r2SCAN predicts that a (100)-oriented film of CoRh2W (thickness ≈ 8 Å, indexed as {0001} in the underlying hexagonal cell) has an average DOS within approximately ±0.2 eV of the Fermi level of 0.637 states/eV per atom, a degree of spin polarisation around E_F of -28.70 % and a maximum site-projected spin moment of 1.638 Bohr magnetons.

EV93 gives a (110)-oriented surface of Au2Ba (I41/amd) (6.3 Å thick film) an average DOS within approximately ±0.2 eV of the Fermi level of 0.212 states/eV per atom.

HSE06 gives YMg4Ca5 (P4/mmm) an average DOS within approximately ±0.2 eV of the Fermi level of 0.828 states/eV per atom.

LDA gives a (010)-oriented surface of Sc4NS (C2/m) (6.7 Å thick film) an average DOS within approximately ±0.2 eV of the Fermi level of 1.042 states/eV per atom.

r²SCAN+D3(BJ) gives a two-dimensional crystal of Hf3Te2 (I4/mmm) (1 monolayer) an average DOS within approximately ±0.2 eV of the Fermi level of 0.396 states/eV per atom.

r2SCAN gives Hf2ZrTiN4 (P3m1) an average DOS within approximately ±0.2 eV of the Fermi level of 0.284 states/eV per atom.

PBEsol gives a (0001)-oriented surface of Mn3Ge (P63/mmc) (6.2 Å thick film) (remark: doubtful) an average DOS within approximately ±0.2 eV of the Fermi level of 0.886 states/eV per atom, a degree of spin polarisation around E_F of -33.12 % and a maximum site-projected spin moment of 2.141 Bohr magnetons.

LDA (VWN) predicts that a (101)-oriented surface of PtTa (P4/mmm) (18.4 Å thick film) has an average DOS within approximately ±0.2 eV of the Fermi level of 0.714 states/eV per atom.

LDA gives NiAuSn2 (Pmmn) an average DOS within approximately ±0.2 eV of the Fermi level of 0.439 states/eV per atom.

r²SCAN+rVV10 gives a (111)-oriented surface of Fe3As (Pm-3m) (4.1 Å thick film) an average DOS within approximately ±0.2 eV of the Fermi level of 1.054 states/eV per atom and a maximum site-projected spin moment of 3.025 Bohr magnetons.

PBEsol gives a (11-20)-oriented surface of NbTiZr2N4 (P-6m2) (6.1 Å thick film) an average DOS within approximately ±0.2 eV of the Fermi level of 0.558 states/eV per atom.

PBEsol predicts that the (100) surface of HfPtPdCu (I-4m2) (5.9 Å film) has an average DOS within approximately ±0.2 eV of the Fermi level of 0.847 states/eV per atom.

r²SCAN+SOC predicts that the (100) surface of HfTa2Ge2 (P4/mbm) (13.9 Å film) has an average DOS within approximately ±0.2 eV of the Fermi level of 0.502 states/eV per atom.

r2SCAN predicts that the (100) surface of MnCo3 (I4/mmm) (3.5 Å film) has an average DOS within approximately ±0.2 eV of the Fermi level of 0.547 states/eV per atom, a degree of spin polarisation around E_F of -69.00 % and a maximum site-projected spin moment of 3.998 Bohr magnetons.

PBEsol gives a (100)-oriented surface of Al6CuRu2 (C2/m) (8.4 Å thick film) an average DOS within approximately ±0.2 eV of the Fermi level of 0.367 states/eV per atom.

vdW-DF-cx gives a (100)-oriented surface of D022 Al3Nb (3.8 Å thick film) an average DOS within approximately ±0.2 eV of the Fermi level of 0.933 states/eV per atom.

PBEsol predicts that a (101)-oriented surface of Nb5S4 (I4/m) (6.2 Å thick film) has an average DOS within approximately ±0.2 eV of the Fermi level of 0.616 states/eV per atom.

LDA predicts that a (110)-oriented surface of B2 RuTi (8.6 Å thick film) has an average DOS within approximately ±0.2 eV of the Fermi level of 0.742 states/eV per atom.

r²SCAN+D3(BJ) predicts that a (010)-oriented surface of In5Ag (Cmmm) (6.5 Å thick film) has an average DOS within approximately ±0.2 eV of the Fermi level of 0.660 states/eV per atom.

HSE06 predicts that the (101) surface of TaW4Mo5 (P4/mmm) (12.4 Å film) (remark: doubtful) has an average DOS within approximately ±0.2 eV of the Fermi level of 0.502 states/eV per atom.

r2SCAN predicts that LaZnAl (Imm2) has an average DOS within approximately ±0.2 eV of the Fermi level of 0.446 states/eV per atom.

PBEsol predicts that RuPrGe (P4/nmm) has an average DOS within approximately ±0.2 eV of the Fermi level of 2.474 states/eV per atom, a degree of spin polarisation around E_F of 64.35 % and a maximum site-projected spin moment of 2.030 Bohr magnetons. Measurements on it find an ordered moment of 2.39 μB (for Pr, by neutron diffraction).

r²SCAN+rVV10 gives a (110)-oriented surface of AlMn3V2 (P4/mmm) (8.1 Å thick film) (remark: doubtful) an average DOS within approximately ±0.2 eV of the Fermi level of 0.565 states/eV per atom, a degree of spin polarisation around E_F of -0.56 % and a maximum site-projected spin moment of 3.612 Bohr magnetons.

HSE06 gives a (101)-oriented surface of Ga4CuAg (P4/mmm) (13.7 Å thick film) an average DOS within approximately ±0.2 eV of the Fermi level of 0.297 states/eV per atom.

r2SCAN predicts that a (110)-oriented surface of Ir3Nb2Mg (P4/mmm) (8.3 Å thick film) (remark: doubtful) has an average DOS within approximately ±0.2 eV of the Fermi level of 0.606 states/eV per atom.

LDA predicts that a (11-20)-oriented surface of GaMn4C2As (P-6m2) (7.3 Å thick film) has an average DOS within approximately ±0.2 eV of the Fermi level of 0.743 states/eV per atom, a degree of spin polarisation around E_F of -34.83 % and a maximum site-projected spin moment of 2.367 Bohr magnetons.

r2SCAN predicts that a (11-20)-oriented surface of GaPtSr (P-6m2) (8.6 Å thick film) (remark: doubtful) has an average DOS within approximately ±0.2 eV of the Fermi level of 0.510 states/eV per atom.

PBEsol gives a (10-10)-oriented film of CuNi2Co2 (thickness: approx. 8 Å, indexing: ordered cell, substitution: Ir for outermost Ni) an average DOS within approximately ±0.2 eV of the Fermi level of 1.037 states/eV per atom, a degree of spin polarisation around E_F of -57.53 % and a maximum site-projected spin moment of 1.930 Bohr magnetons.

PBEsol predicts that La3Sb2S (P-3m1) has an average DOS within approximately ±0.2 eV of the Fermi level of 0.370 states/eV per atom.

mBEEF gives a (110)-oriented surface of IrTa (I41/amd) (9.6 Å thick film) an average DOS within approximately ±0.2 eV of the Fermi level of 0.705 states/eV per atom.

rSCAN predicts that a (001)-oriented surface of Au3Sc (Pmmn) (14.9 Å thick film) has an average DOS within approximately ±0.2 eV of the Fermi level of 0.438 states/eV per atom.

r2SCAN gives a (100)-oriented surface of Al2Zn2Ce (I4/mmm) (4.2 Å thick film) an average DOS within approximately ±0.2 eV of the Fermi level of 0.600 states/eV per atom, a degree of spin polarisation around E_F of -15.73 % and a maximum site-projected spin moment of 1.076 Bohr magnetons.